{"compound": "YPtP", "space_group": "P-6m2", "method": "GGA-PBEsol", "density of states within about 0.2 eV of the Fermi level [states/eV per atom]": 0.387, "mean Fermi velocity [10⁵ m/s]": 5.382, "Drude plasma energy (mean over directions) [eV]": 4.289, "Drude plasma energy (in the basal plane) [eV]": 4.231, "Drude plasma energy (along c) [eV]": 4.402, "resistivity times mean free path, ρλ (mean over directions) [10⁻¹⁶ Ω m²]": 16.81}
{"compound": "TaPt4", "space_group": "I4/m", "method": "SevenNet-l3i5 (machine-learned potential)", "bulk modulus [GPa]": 258}
{"compound": "GaAl2NP2", "space_group": "Imm2", "system": "pressure: 6 GPa", "method": "r²SCAN", "volume [Å³/atom]": 16.0}
{"compound": "Li2MgGeTe4", "space_group": "I-4", "system": "-1% biaxial strain in the (001) plane", "method": "GGA-PBEsol", "energy relative to the unstrained cell [meV/atom]": 0.419, "mean in-plane stress, positive in tension [GPa]": -0.223}
{"compound": "coesite (SiO2)", "space_group": "C2/c", "system": "-0.5% biaxial strain in the (010) plane", "method": "GGA-PBEsol", "static dielectric constant": 5.4, "measured": "unstrained SiO2 (amorphous, fused silica): static permittivity 4 (DC)"}
{"compound": "Ag2ZnPbTe4", "space_group": "I-42m", "system": "pressure: 2 GPa", "method": "r2SCAN+SOC", "theoretical band gap [eV]": 0.00}
{"compound": "CaP4", "space_group": "P2_1/c", "method": "WC", "remark": "doubtful: the gap is so narrow that the bands may be inverted", "hole mass (harmonic mean over directions) [m_e]": 0.526}
{"compound": "Al6N2P3As", "space_group": "P3m1", "method": "HSE", "remark": "without LO-TO splitting", "highest zone-center phonon frequency [cm-1]": 755}
{"compound": "Na2Ge2O5", "space_group": "C2/m", "system": "at the lattice parameters of Na2Ti2O5", "method": "GGA-PBEsol", "lowest optical phonon at the zone centre (negative if imaginary) [cm⁻¹]": -86.64}
{"compound": "ScZr4TaSi4", "space_group": "P4/m", "method": "PET-OMat-S (machine-learned potential)", "lowest optical phonon at the zone centre (negative if imaginary) [cm⁻¹]": 113.2}
{"compound": "CsSiS3", "space_group": "P-1", "system": "at the lattice parameters of CsSiSe3", "method": "r²SCAN", "remark": "without LO-TO splitting", "highest zone-center phonon frequency [cm-1]": 655}
{"compound": "Sr2Ca2Sb2S", "space_group": "I4/mmm", "method": "rev-vdW-DF2", "lowest optical phonon at the zone centre (negative if imaginary) [cm⁻¹]": 48.35}
{"compound": "CaScCuTe3", "space_group": "P2_1/m", "method": "PET-OMat-S (machine-learned potential)", "shear modulus (Hill average) [GPa]": 13.46, "Young's modulus (Hill average) [GPa]": 36.02, "Poisson's ratio (Hill average)": 0.338, "longitudinal speed of sound in a polycrystal [km/s]": 3.213, "transverse speed of sound in a polycrystal [km/s]": 1.590, "elastic Debye temperature [K]": 175.8}
{"compound": "SrNi2Si2", "space_group": "I4/mmm", "system": "(001) biaxial strain, ε = -3.6%", "method": "PBEsol+DMFT", "largest lasting moment of a d shell in the paramagnet [μB]": 0.055, "largest instantaneous moment of a d shell [μB]": 0.972, "mass enhancement of the quasiparticles": 1.144}
{"compound": "CaMoO4", "space_group": "Cmcm", "method": "DFT-LDA", "theoretical smallest direct gap [eV]": 3.629, "measured": "CaMoO4 (tetragonal scheelite, I41/a): band gap 3.79 eV (powder, UV-vis diffuse reflectance)"}
{"compound": "InAlBi2", "space_group": "I-42d", "method": "GGA-PBEsol", "volume [Å³/atom]": 34.8}